Calculated properties

* In2Ni6N [Fm-3m], neutral Vac_Ni defect, 36-atom host supercell, chemical potentials taken from the elemental phases: mBEEF (remark: doubtful: it includes the strain energy of another functional's geometry) defect formation energy 0.58 eV
* orthorhombic KCNS, (010) facet, 9.9 Å thick film: PET-OMat-S (machine-learned potential) specific surface energy 0.14 J m⁻²
* In3NP2 [I-4m2], Fe_In defect (next to 2 N and 2 P), 1/15 substitution: r2SCAN+rVV10 energy of substitution 0.90 eV
* LaRuSi2 [P21/m], Y substituting for La, 1 in 8: GGA-PBEsol energy of substitution -0.06 eV
* Sn2Pb3MgS6 [P3m1], Se_S defect (site 6 of 6), 1/18 substitution: PET-OMat-S (machine-learned potential) energy of substitution 0.08 eV
* Cr2GaC MAX phase [P63/mmc], Be substituting for Ga, 1 in 8: r²SCAN (remark: doubtful: the cells may be in different spin or electronic states, so their differences needn't come from the stated change) average distance from the impurity site to the 12 nearest atoms 2.706 Å
* IrCoNi4Al6 [Fmm2]: HSE near-Fermi-level density of states (DOS, window half-width ≈ 0.4 eV) 0.308 states/eV per atom
* MoP [Pnma]: HSE mean atomic volume 14.2 A^3/atom; vs measured: MoP (P-6m2): volume 14.35 Å³/atom (diffraction)
* Sn3Si3N8 [Pm]: HSE06+BSE n at 589 nm including e–h interaction 2.270
* ZrSc2N3 [Immm], (001) facet, 4.8 Å thick film: MS-B86bl near-Fermi-level density of states (DOS, window half-width ≈ 0.2 eV) 0.328 states/eV per atom
* Mo3W2S9Se, neutral Vac_S defect (site 6 of 9) in a sheet, 30-atom simulation cell: HSE thickness excluding van der Waals radii 3.386 Å, mean radial shift ⟨Δr⟩ of the defect's first neighbours (negative if inward) -0.005 Å, greatest distance moved by any host atom 0.122 Å
* PdNb, (100) slab, roughly 9 angstroms thick, using the ordered phase's crystallographic axes, outermost niobium atoms replaced by hafnium: v2-sregTM near-Fermi-level density of states (DOS, window half-width ≈ 0.2 eV) 0.684 states/eV per atom
* CuCoSr2P2 [P-6m2], neutral Vac_Sr defect, 24-atom simulation cell: GGA-PBEsol near-Fermi-level density of states (DOS, window half-width ≈ 0.4 eV) 0.655 states/eV per atom, spin polarization near the Fermi level -18.01 %, largest single-site spin moment (m_max) 0.943 μB
* CuPd2Fe, (100) slab, ~8 Å slab cut parallel to the {110} planes of the tetragonal parent structure: r²SCAN near-Fermi-level density of states (DOS, window half-width ≈ 0.2 eV) 0.627 states/eV per atom, spin polarization near the Fermi level -58.20 %, largest single-site spin moment (m_max) 3.566 μB
* Ca3Ru4Ge4 [I-43m], Zn substituting for Ge, 1 in 12: r2SCAN+SOC (remark: doubtful: it includes the strain energy of another functional's geometry) energy of substitution 1.62 eV
* PbCuY [P6_3mc], (10-10) facet, 15.8 Å thick film: r²SCAN near-Fermi-level density of states (DOS, window half-width ≈ 0.2 eV) 0.359 states/eV per atom
* SnTi3 [Cmcm], (110) facet, 5.0 Å thick film: r²SCAN specific surface energy 1.63 J m⁻²
* L10 AuCu [P4/mmm], Ge substituting for Au, 1 in 16: GGA-PBEsol near-Fermi-level density of states (DOS, window half-width ≈ 0.4 eV) 0.300 states/eV per atom
* FeCo2Ga [Fm-3m]: GGA-PBEsol near-Fermi-level density of states (DOS, window half-width ≈ 0.4 eV) 0.480 states/eV per atom, spin polarization near the Fermi level -8.43 %, largest single-site spin moment (m_max) 2.769 μB
* Hf9TiN4 [P1], far pair: AM05 near-Fermi-level density of states (DOS, window half-width ≈ 0.4 eV) 0.600 states/eV per atom
* Sr2YSbO6 [P21/c], (010) surface, 11.7 Å film: HSE computed minimum vertical band gap 3.900 eV
* Ge3AsO4F3 [R3]: HSE computed electronic band gap 5.14 eV
* Mn3P, (001) slab, approx. thickness 9 Å, V instead of the outermost Mn: r²SCAN (remark: doubtful) total magnetic moment per atom 1.08 μB per atom
* GaRh2V [I4/mmm], (100) facet, 7.8 Å thick film: HISS computed electronic band gap 0.00 eV